With PBEsol+SOC, we obtain for trigonal V$_3$S$_4$Se$_2$ (P3m1) a computed electronic band gap of 0.00 eV.
With GW (G0W0 from PBE), we obtain for AlSiP (P3m1) (-1.5% biaxial strain in the (0001) plane) a computed electronic band gap of 1.46 eV.
With ωB97X, we obtain for hexagonal SiC (silicon carbide) (P$\bar{6}$m2) (uniaxial [11$\bar{2}$0] strain of +0.5%) a computed electronic band gap of 7.15 eV. Measurements on unstrained SiC (4H) find a band gap of 3.2 eV (approximate value).
With DFT-PBEsol, we obtain for BeZn4SeTe4 (Imm2) a computed electronic band gap of 1.37 eV.
With DFT-HSE06, we obtain for tetragonal Ca$_2$AlNbO$_6$ (I4/m) (at the lattice parameters of Sr$_2$AlNbO$_6$) a computed electronic band gap of 4.79 eV.
Calculations on Lu2Rh2Sb (Immm) with HISS+SOC yield a computed electronic band gap of 0.00 eV.
With HISS, we obtain for monoclinic Ba$_2$CaNbO$_6$ (C2/m) a computed electronic band gap of 0.00 eV.
Calculations on zincblende cadmium telluride (+0.75% [110]/[001] shear strain) with DFT-r2SCAN yield a computed electronic band gap of 1.14 eV. Measurements on unstrained CdTe (zinc blende, F-43m) find a band gap of 1.5 eV.
Calculations on orthorhombic Y$_2$GeO$_5$ (yttrium oxyorthogermanate) (Cmc2$_1$) (under biaxial strain of -1% in the (001) plane) with DFT-HSE06 yield a computed electronic band gap of 3.94 eV.
With r2SCANh, we obtain for rhombohedral LiAgTeBr$_6$ (R3) a computed electronic band gap of 3.17 eV.
Calculations on chalcopyrite CuInS2 (I-42d) (+1% biaxial strain in the (001) plane) with evGW0@r2SCAN yield a computed electronic band gap of 0.48 eV. Measurements on unstrained CuInS2 (I-42d) find a band gap of 1.5 eV (optical absorption and thermoreflectance).
With DFT-HSE06, we obtain for rhombohedral HgAl$_4$As$_4$Se (R3m) (at the lattice parameters of HgGa$_4$As$_4$Se) a computed electronic band gap of 1.89 eV.
With DFT-HSE06, we obtain for tetragonal MoAlN$_2$ (I4$_1$/amd) a computed electronic band gap of 0.00 eV.
With DFT-HSE06, we obtain for Fr2NaGaF6 (Fm-3m) (on the lattice of Fr2NaInF6) a computed electronic band gap of 7.46 eV.
Calculations on n = 3 Ruddlesden–Popper Sr$_4$Ti$_3$O$_{10}$ with DFT-PBEsol yield a computed electronic band gap of 1.86 eV. Experimentally, Sr4Ti3O10 (I4/mmm) has a band gap of 3.39 eV (film, 49.3 nm, in the basal plane, ellipsometry and reflectivity).
With PBEsol+D3(BJ), we obtain for trigonal KLiGeF$_6$ (P312) a computed electronic band gap of 5.98 eV.
Calculations on trigonal LiI (lithium iodide) (P$\bar{3}$m1) with DD-r2SCANH yield a computed electronic band gap of 6.70 eV. Experiment gives LiI (Fm-3m) a band gap of 6.4 eV.
With rSCAN, we obtain for rhombohedral Ag$_5$Sn (R32) (at the lattice parameters of Pd$_5$Sn) a computed electronic band gap of 0.00 eV.
With DFT-r2SCAN, we obtain for trigonal V$_2$Ni (P$\bar{3}$m1) a computed electronic band gap of 0.00 eV.
With DFT-HSE06, we obtain for trigonal MgHgZn$_2$Te$_4$ (P3m1) (-3% (0001) biaxial strain, out-of-plane dimension fixed) a computed electronic band gap of 1.41 eV.
Calculations on RbSbF6 (Fm-3m) with DD-PBE0 yield a computed electronic band gap of 13.34 eV.
Calculations on rhombohedral In$_3$GaSe$_2$S$_2$ (R3m) (under uniaxial strain of +3% in the [11$\bar{2}$0] direction, other dimensions fixed) with DD-RSH-CAM+SOC yield a computed electronic band gap of 1.50 eV.
With DFT-HSE06, we obtain for triclinic NaSr$_2$InI$_4$Br$_2$ (P1) a computed electronic band gap of 3.98 eV.
With DFT-HSE06, we obtain for rhombohedral In$_3$B$_2$NP$_4$ (R3m) a computed electronic band gap of 0.00 eV.
Calculations on Ba2 F1 H1 I2 (P-4m2) (ε = +1.6% along [110], all other strain components zero) with DFT-HSE06 yield a computed electronic band gap of 4.49 eV.
With DFT-HSE06, we obtain for tetragonal Cu$_2$GaSi (P4/mmm) (at the lattice parameters of Ni$_2$GaSi) a computed electronic band gap of 0.00 eV.
Calculations on corderoite (Hg$_3$S$_2$Cl$_2$) (I2$_1$3) with DFT-HSE06 yield a computed electronic band gap of 3.10 eV. In the lab, it shows a band gap of 2.56 eV (indirect).
With HLE17, we obtain for orthorhombic Ta$_2$O$_5$ (tantalum pentoxide) (Cmmm) a computed electronic band gap of 2.30 eV. Experimentally, Ta2O5 (Amm2) has a band gap of 4.0 eV (powder, diffuse reflectance).
Calculations on tetragonal MgCuZnCdSe$_4$ (I$\bar{4}$) (under an applied pressure of 6 GPa) with DFT-HSE06 (remark: doubtful: it relaxed to a cell whose proportions differ from the given one's by over 8%) yield a computed electronic band gap of 0.00 eV.
Calculations on chalcopyrite silver gallium telluride with DFT-HSE06 yield a computed electronic band gap of 1.19 eV. In the lab, AgGaTe2 (I-42d) shows a band gap of 1.32 eV (chalcopyrite, 300 K).
With DFT (LDA), we obtain for YNiAs (P-6m2) a computed electronic band gap of 0.00 eV.
With HSEsol, we obtain for monoclinic BaCuSi$_2$P$_3$ (P2$_1$/m) a computed electronic band gap of 1.07 eV.